DFT results

formula & symmetry & case & functional & remark & result & measured \\
\hline
AlB2N2P & P3m1, #156 & - & DFT (PBEsol) & - & unit-cell edge length a 2.980 Å; lattice parameter c 7.322 Å; calculated density 3.172 g cm⁻³; ⟨dNN⟩ 1.741 Å & - \\
NbMnSi & P-62m, #189 & +3% (0001) biaxial strain & DFT (PBEsol) & - & (0001) out-of-plane strain -3.984 % & - \\
cubic LiNbO3 & - & - & DFT (PBE) & - & computed band gap 1.68 eV & LiNbO3 (R3c): band gap 3.97 eV (optical absorption edge) \\
NaNbO3 & R3c & +0.75% uniaxial strain along [0001] & vdW-DF2 & - & strain energy 0.321 meV atom⁻¹; σ (uniaxial, tension positive) 1.023 GPa & - \\
PbSi4C3Ge2 & R3m, #160 & at 8 gigapascals & DFT-LDA & - & density of states within about 0.2 eV of the Fermi energy 0.132 states/eV per atom & - \\
PbGeCO & P3m1, #156 & - & MACE-MPA-0+D3(BJ) (machine-learned potential) & - & volume 15.7 Å3/atom & - \\
In2GaAl3P6 & Cm, #8 & - & DFT (PBEsol) & - & volume 21.9 Å3/atom & - \\
SnO & - & sheet, on the lattice of PbO & DFT (r2SCAN) & - & E_vac − E_CBM 2.70 eV & - \\
PbRuO3Se & Amm2 & - & SevenNet-l3i5 (machine-learned potential) & doubtful: it relaxed to a cell whose proportions differ from the given one's by over 8% & formation enthalpy -0.63 eV/atom & - \\
HgZnS2 & R3m, #160 & under biaxial strain of +3% in the (0001) plane, other dimensions fixed & PET-OMat-S (machine-learned potential) & - & strain energy 15.87 meV atom⁻¹; average in-plane stress (tensile positive) 3.376 GPa & - \\
Ba3ZrNb2O9 & P4/mmm, #123 & - & DFT (PBEsol) & - & volume 14.0 Å3/atom & - \\
Co3Al & Immm & - & DFT (PBEsol) & doubtful: it includes the strain energy of another functional's geometry & formation enthalpy -0.18 eV/atom & - \\